Simulation summary

Nb2S3Se (P3m1); vdW-DF-C09; volume per atom: 19.5 Å³/atom
α-WO3 (P4/ncc), +1.2% equibiaxial strain in (001); r2SCAN meta-GGA; volume per atom: 13.8 Å³/atom; vs measured: unstrained WO3 (P4/ncc): volume = 13.74 Å³/atom (diffraction)
Ge2STe (Cm); MACE-MPA-0 (machine-learned potential); volume per atom: 24.8 Å³/atom
SbGaAlN3 (Cc); SevenNet-0+D3(BJ) (machine-learned potential); volume per atom: 12.9 Å³/atom
HfNb3O8 (C222); SevenNet-0 (machine-learned potential) (remark: doubtful: it relaxed to a cell whose proportions differ from the given one's by over 8%); volume per atom: 13.6 Å³/atom
SnSi3 (P3m1), under an applied pressure of 1 GPa; GGA-PBEsol; volume per atom: 23.0 Å³/atom
InScY2N4 (Pmmm); DFT-LDA; volume per atom: 12.9 Å³/atom
YGe2 (P6/mmm); GGA-PBEsol; volume per atom: 20.9 Å³/atom
MnS (Cmc21), -0.75% uniaxial strain along [100]; GGA-PBEsol; volume per atom: 19.3 Å³/atom; vs measured: unstrained MnS (F-43m): volume = 21.95 Å³/atom (diffraction)
RuLuB (P-62m), +2% equibiaxial strain in (0001); PET-OMAD-S (machine-learned potential); volume per atom: 13.9 Å³/atom
AlIn4As2Sb3 (R3m); PET-MAD-S 1.6 (machine-learned potential); volume per atom: 31.2 Å³/atom
CuSiSb2 (P4/mmm); GGA-PBEsol; volume per atom: 19.5 Å³/atom
hcp Zn (P63/mmc); r2SCAN meta-GGA; volume per atom: 14.3 Å³/atom; vs measured: volume = 15.21 Å³/atom (diffraction)
PbSi5C3Ge3 (P3m1); GGA-PBEsol; volume per atom: 16.9 Å³/atom
Mo4ZrHfN6 (P3m1), -0.8% equibiaxial strain in (0001); PET-OMat-S (machine-learned potential); volume per atom: 10.6 Å³/atom
NiAl3 (R-3m), -1.5% biaxial strain in the (0001) plane; DFT-LDA; volume per atom: 13.4 Å³/atom
TlMnNi2 (Fm-3m); GGA-PBE; volume per atom: 14.4 Å³/atom
Ni3PdGeSi3 (Pm), +2% equibiaxial strain in (100); GGA-PBEsol; volume per atom: 13.1 Å³/atom
VTiO4 (P2_1/c), -1% equibiaxial strain in (001); PET-OMat-S (machine-learned potential); volume per atom: 10.4 Å³/atom
La2BeSb2Te (P-6m2); rev-vdW-DF2; volume per atom: 38.2 Å³/atom
MnCr2Li3O6 (P-1); PBE+U; volume per atom: 9.3 Å³/atom
HgAg3 (Pm-3m); revPBE; volume per atom: 19.2 Å³/atom
Ti2La3N3O4 (Immm); MACE-MPA-0 (machine-learned potential); volume per atom: 13.4 Å³/atom
TiMgO3 (C2/c); rigid-ion Morse (force field); volume per atom: 12.0 Å³/atom; vs measured: TiMgO3 (R-3): volume = 10.26 Å³/atom (diffraction)